Simulation summary

Calculations on monoclinic Mg5CdTe6 (C2) (+2% uniaxial strain along [010], other dimensions held) with DFT (LDA) yield a mean distance to the nearest neighbour of 2.870 Å, a shortest distance from Cd to its first shell of neighbours of 2.803 Å and a longest distance from Cd to its first shell of neighbours of 2.807 Å.
With GW (G0W0 from PBE), we obtain for Ga4As3P (P-43m) a calculated smallest direct gap of 1.215 eV. In experiments on Ga4As3P (alloy, F-43m), the band gap is 1.72 eV (film, photoluminescence).
Calculations on monoclinic GeSiO4 (P21) with DFT-PBE (remark: doubtful) yield a mean distance to the nearest neighbour of 1.685 Å, a shortest distance from Ge to its first shell of neighbours of 1.769 Å and a longest distance from Ge to its first shell of neighbours of 1.782 Å.
Calculations on monoclinic Cu2SrN2 (P2/m) (+1.5% biaxial strain in the (010) plane) with r2SCAN+D3(BJ) yield a density of states within about 0.2 eV of the Fermi level of 0.611 states/eV per atom.
With PET-OMAD-S+D3(BJ) (machine-learned potential), we obtain for orthorhombic NbKO3 (Amm2) (+2% uniaxial strain along [100]) an energy relative to the unstrained cell of 4.806 meV/atom and a uniaxial stress, positive in tension of 6.222 GPa.
Calculations on tetragonal CuCd2O2Cl2 (I4/mmm) with TPSS yield a density of states within about 0.2 eV of the Fermi level of 0.165 states/eV per atom.
Calculations on hexagonal Co3YB2 (P6/mmm) with DFT-PBE yield a lattice constant a of 5.000 Å, a lattice constant c of 3.024 Å, a density of 7.286 g/cm³, a mean distance to the nearest neighbour of 2.223 Å, a shortest distance from Y to its first shell of neighbours of 2.887 Å and a longest distance from Y to its first shell of neighbours of 3.024 Å. In the lab, it shows a = 5.051, c = 3.035 Å (diffraction).
Calculations on a two-dimensional structure of GaInTe2 with DFT-PBEsol yield a calculated smallest direct gap of 1.402 eV.
Calculations on alpha-AgF2 (Pbca) with r2SCAN+D3(BJ) yield a lattice constant a of 5.198 Å, a lattice constant b of 5.637 Å, a density of 5.935 g/cm³, a mean distance to the nearest neighbour of 2.089 Å, a shortest distance from F to its first shell of neighbours of 2.089 Å and a longest distance from F to its first shell of neighbours of 2.093 Å. When it is measured, a = 5.101, b = 5.568, c = 5.831 Å (diffraction, on the paper's own axes) and the density is 5.942 g/cm³ (orthorhombic).
With MACE-MPA-0+D3(BJ) (machine-learned potential), we obtain for Ba2OI2 (Cmmm) a bulk modulus of 19 GPa.
Calculations on hexagonal Rh2Th (P63/mmc) (at 1.5 GPa) with DFT-r2SCAN (remark: without LO-TO splitting) yield a highest zone-center phonon frequency of 150 cm⁻¹.
With PBE+U, we obtain for rhombohedral Mn3PO7 (R3m) a formation energy of -2.1 eV per atom.
With DFT-PBE, we obtain for 4H-ZnS a calculated smallest direct gap of 2.052 eV. When ZnS (P63mc) is measured, the band gap is 3.85 eV (4H).
Calculations on tetragonal Al2AsSb (P-4m2) with RPBE+D3 yield a volume of 26 Å³ per atom.
Calculations on rhombohedral AuSbO2 (R-3m) with PET-OMat-S (machine-learned potential) yield an elastic constant C44 of 1.45 GPa and a Poisson's ratio (Hill average) of 0.446.
With MACE-MPA-0 (machine-learned potential), we obtain for orthorhombic ReW3Ta2 (Cmm2) a shear modulus (Hill average) of 114.2 GPa, a Young's modulus (Hill average) of 306.2 GPa, a Poisson's ratio (Hill average) of 0.341, a longitudinal speed of sound in a polycrystal of 5.072 km/s, a transverse speed of sound in a polycrystal of 2.494 km/s and an elastic Debye temperature of 327.0 K.